Calculated properties

Ga6P5As (space group P-4m2), +1% uniaxial strain along [100]
functional: HSE06@PBE
theoretical energy band gap: 2.0 eV

AgCrS2 (space group R3m), -1.5% equibiaxial strain in (0001)
functional: PBEsol
theoretical energy band gap: 0.3 eV

Ge3Sn3N8 (space group R-3m), -1% equibiaxial strain in (11-20)
functional: rSCAN
theoretical energy band gap: 1.0 eV

BaCrSb2 (space group I4/mmm)
functional: r2SCAN
theoretical energy band gap: 0.0 eV

YBiTe3 (space group R3m), +1.6% biaxial strain in the (0001) plane
functional: HSE06@PBE
theoretical energy band gap: 1.1 eV

Sb2Te2S (space group R3m)
functional: HSE06@PBE
theoretical energy band gap: 0.6 eV

GaAsP2Te6 (space group P21)
functional: rev-vdW-DF2
theoretical energy band gap: 0.2 eV

RuWO5 (space group Amm2)
functional: PBEsol
theoretical energy band gap: 0.0 eV

cubic AlP
functional: PBE0@PBE
theoretical energy band gap: 2.9 eV
experiment: band gap = 2.45 eV (zincblende, 298 K, indirect)

InGaTe2 (space group P-6m2)
functional: HSE06@PBE
theoretical energy band gap: 0.7 eV

cubic ZnS
functional: PBE0@PBE
theoretical energy band gap: 3.9 eV
experiment: band gap = 3.67 eV (cubic, 298 K)

La2ZnTiO6 (space group Fm-3m)
functional: HSE06
theoretical energy band gap: 3.9 eV
experiment: La2ZnTiO6 (P21/c): band gap = 3.9 eV (powder, diffuse reflectance)

AuTe2Cl (space group Cmcm), at 2 GPa
functional: r2SCAN
theoretical energy band gap: 0.0 eV

Ca6AuAl (space group C2/m)
functional: r2SCAN+rVV10
theoretical energy band gap: 0.0 eV

Cs2LiSbI6 (space group Fm-3m)
functional: HSE06
theoretical energy band gap: 2.2 eV

Sn3S2Se (space group C2/m), -1% strain applied along the [001] axis
functional: optB88-vdW
theoretical energy band gap: 0.2 eV